First-principles data

| crystal | space group | case | theory | remark | result | lab value |
|---|---|---|---|---|---|---|
| Pt4TeS3Se4 | No. 8 | - | rVV10 | - | formation energy per atom -0.38 eV/atom | - |
| CaPt3Al2 intermetallic | No. 191 | - | MACE-MPA-0 (machine-learned potential) | - | G_VRH 62.47 GPa; Young's modulus (Voigt–Reuss–Hill average) 160.5 GPa; elastic modulus C11 201.5 GPa; elastic modulus C12 68.22 GPa; elastic modulus C13 86.00 GPa; elastic modulus C33 244.7 GPa | - |
| SrMg2Bi2 intermetallic | No. 139 | (001)-plane biaxial strain: -1% | SevenNet-l3i5+D3(BJ) (machine-learned potential) | - | minimum optical phonon frequency ω_min at the Γ point (imaginary modes negative) 34.77 cm-1 | - |
| Ba4ZnO5 | I4 | - | LDA | - | harmonic mean of the directional hole effective masses 1.591 m_e | - |
| Hg6S5Se | No. 160 | - | PET-OMAD-S (machine-learned potential) | - | bulk modulus B0 56 GPa | - |
| Y3ScIr4 intermetallic | No. 123 | - | r2SCAN+SOC | - | formation energy per atom -0.90 eV/atom | - |
| Mg2Zn3CdSe4Te2 | No. 8 | - | PET-OMAD-S (machine-learned potential) | - | transverse acoustic velocity vT in polycrystalline form 1.909 km s⁻¹; Debye temperature (elastic) 213.9 K | - |
| yttrium silver selenide YAgSe2 | No. 12 | - | PBEsol | - | static dielectric constant ε0 15.3 | - |
| β-divanadium pentoxide | - | (001)-plane biaxial strain: -1.2% | SCAN+rVV10 | - | energy relative to the unstrained structure 2.630 meV/atom; mean biaxial stress (tension positive) -3.737 GPa | - |
| TaVCN | No. 44 | - | r2SCAN | - | λep 0.982; electron mean free path at 300 K 1.651 nm | - |
| CsNaS | P63/mmc | - | TASK | - | electron effective mass m* 0.44 m_e | - |
| vanadium monophosphide | No. 109 | at the lattice parameters of WP | r2SCAN | - | minimum optical phonon frequency ω_min at the Γ point (imaginary modes negative) 203.6 cm-1 | - |
| In2GaAsSb2 | No. 115 | at 6 GPa | PET-MAD-S 1.6 (machine-learned potential) | - | atomic volume 27.8 Å3/atom | - |
| BaSrCa2P2O | No. 107 | under uniaxial strain of +0.5% in the [001] direction | HISS | - | atomic volume 24.6 Å3/atom | - |
| Au4Al3 intermetallic | No. 139 | +1.8% [110]/[001] shear strain | r2SCAN | - | avg. NN distance rNN 2.617 Å; smallest first-neighbour distance of aluminum 2.588 Å; largest Al–ligand distance in the first coordination shell 2.997 Å | - |
| In3Al2As4Sb | Imm2 | - | r2SCAN+D3(BJ) | - | harmonic mean of the directional hole effective masses 0.139 m_e | - |
| TiSn3S5Se3 | No. 156 | - | r2SCAN+rVV10 | - | bulk modulus B0 35 GPa | - |
| W7Cu | C2/m | - | r2SCAN+SOC | - | electronic DOS in a window of about ±0.2 eV centered on the Fermi energy 0.367 states/eV per atom | - |
| Mg2C3 | C2/m | +3.6% uniaxial strain along [001] | PBEsol | - | atomic volume 10.9 Å3/atom | - |
| InGa6As4Sb3 | No. 8 | - | HSE06 | - | calculated electronic band gap 0.41 eV | - |
| dihafnium sulfide | No. 164 | - | PBEsol | - | in-plane ρλ product 31.90 10⁻¹⁶ Ω m²; out-of-plane (c-axis) ρλ product 17.36 10⁻¹⁶ Ω m² | - |
| AlGa3Te6 | P1 | - | B3LYP | - | Debye temperature (elastic) 178.3 K | - |
| Bi2STeF2 | No. 156 | - | rVV10 | - | harmonic mean of the directional hole effective masses 0.655 m_e; G_VRH 12.31 GPa; Young's modulus (Voigt–Reuss–Hill average) 33.78 GPa; elastic modulus C11 82.82 GPa; elastic modulus C12 35.34 GPa | - |
| calcium zinc selenide CaZn3Se4 | No. 6 | - | PBEsol | - | formation energy per atom -0.87 eV/atom | - |
| Y2S2Se | No. 71 | +6.75% [010]/[100] shear strain | PET-OMAD-S (machine-learned potential) | - | energy relative to the unstrained structure 9.417 meV/atom; shear stress component 1.664 GPa | - |
| BaZnSi | P-6m2 | - | PBEsol | - | atomic volume 25.7 Å3/atom | BaZnSi (P63/mmc): volume = 26.90 Å³/atom (diffraction) |
| calcium strontium chloride Ca2SrCl6 | No. 189 | - | PBEsol | without LO-TO splitting | ω_max(Γ) 246 cm-1 | - |
| Cs2NaLi3F6 | C2 | - | HSE06+BSE | - | binding energy of the first direct exciton 1.585 eV; lowest optically allowed excitonic transition energy 7.325 eV; index of refraction n at a wavelength of 589 nm accounting for electron-hole attraction 1.600 | - |
| lithium mercury selenide Li2HgSe2 | No. 139 | - | evGW@r2SCAN | - | calculated minimum direct band gap 2.054 eV | - |
| Na3YO3 | Pm-3m | - | r2SCAN | - | calculated density 3.418 g/cm³; avg. NN distance rNN 2.321 Å; cell parameter a 4.642 Å; average Y-site bond length (6 nearest neighbors) 2.321 Å | - |
| W5Al intermetallic | No. 65 | - | r2SCAN | - | calculated density 16.66 g/cm³; avg. NN distance rNN 2.695 Å; cell parameter a 4.474 Å; lattice constant b 9.379 Å; lattice parameter c 4.496 Å; average Al-site bond length (14 nearest neighbors) 2.920 Å | - |
| niobium tungsten silicide NbWSi | No. 62 | - | HSE06 | - | calculated electronic band gap 0.00 eV | - |